First-principles data

- rock-salt LaTe [Fm-3m]: DFT (PBEsol) energy of formation -1.6 eV per atom [measured: formation enthalpy = -279.2 kJ/mol, or -1.447 eV/atom (298 K, Knudsen effusion mass spectrometry)]
- Ba1 F3 O2 Ta1 [P2₁, No. 4]: r2SCAN+rVV10 energy of formation -3.7 eV per atom
- Ni1 S2 Zr1 [C2/m, No. 12]: DFT (r2SCAN) energy of formation -1.4 eV per atom
- Co1 Mn2 P2 Rh1 [P2₁/m, No. 11]: DFT (PBE) energy of formation -0.6 eV per atom
- Cr3CNCl2 [R3m]: r2SCAN+rVV10 energy of formation -0.8 eV per atom
- Be3 Fe1 [P-4m2, No. 115]: DFT (r2SCAN) energy of formation -0.1 eV per atom
- O30 Pb8 Rb23 Sc15 [P-1, No. 2]: r2SCAN+rVV10 energy of formation -2.4 eV per atom
- F4 K2 Pd1 [C2/m, No. 12]: r2SCAN+rVV10 energy of formation -2.4 eV per atom
- Cl3 Mg1 Tl1 [Pnma, No. 62]: DFT (r2SCAN) energy of formation -1.8 eV per atom
- Li2CuO2 [Immm]: r2SCAN+rVV10 energy of formation -1.6 eV per atom [measured: formation enthalpy = -780.6 kJ/mol (powder, 298 K, HCl solution calorimetry at room temperature)]
- Nb1 O8 Ti1 W2 [Cm, No. 8]: DFT (PBEsol) energy of formation -2.4 eV per atom
- N1 P1 Sr2 Zn1 [P6₃/mmc, No. 194]: DFT (r2SCAN) energy of formation -0.9 eV per atom